DFT results

crystal, symmetry, system, observed, functional, remark, theoretical smallest direct gap [eV]
Al₃GaO₆, R3, -, "Al3GaO6 (alloy, R-3c): band gap 7.88 eV (film, XPS energy-loss onset)", r²SCAN, -, 5.438
CGe, P3m1, -, -, HSEsol, -, 4.241
CuAu-ordered AgInSe₂, P-4m2, (110)-plane biaxial strain: +3%, "unstrained AgInSe2 (I-42d): band gap 1.2 eV (polycrystal, 295 K, optical transmittance)", r2SCAN+rVV10, doubtful: the gap is so narrow that the bands may be crossed or inverted, 0.078
AlGaInN₃, P3m1, -, -, GGA-PBE, -, 0.739
Ge₃N₈Sn₃, R-3m, -, -, HSE, -, 1.395
marcasite FeS₂, Pnnm, -, -, GW (G0W0 from PBE), "doubtful: differences from other cells or methods may come from unequal k-meshes, smearings or other settings", 1.024
α-Al2O3, R-3c, "-3.6% biaxial strain in the (0001) plane, other dimensions held", unstrained Al2O3 (R-3c): band gap 8.8 eV, LAK, -, 8.097
HfO₃Pb, R3m, "(0001) biaxial strain, ε∥ = +2%, ε⊥ = 0", "unstrained HfO3Pb (perovskite, Pbam): band gap 3.4 eV (optical measurement)", DFT-LDA, -, 2.996
MgZnO2, Pmc21, "+2% uniaxial strain along [100], other dimensions held", "MgZnO2 (alloy, P63mc): band gap 4.5 eV (film)", PBE0@PBE, -, 4.500
cubic diamond (C), -, -1% uniaxial deformation along [001], unstrained C (Fd-3m): smallest direct gap 7.3 eV (ultraviolet reflectance with Kramers-Kronig analysis), GW (G0W0 from PBEsol), -, 7.126
SSeTeZn₃, P3m1, (0001)-plane biaxial strain: +0.75%, -, PBE+D3(BJ), -, 0.461
zinc-blende AlP, F-43m, "+2.4% biaxial strain in the (110) plane, other dimensions held", "unstrained AlP (cubic, F-43m): smallest direct gap 3.6 eV (4.2 K, at Γ point)", PBEsol0, -, 4.012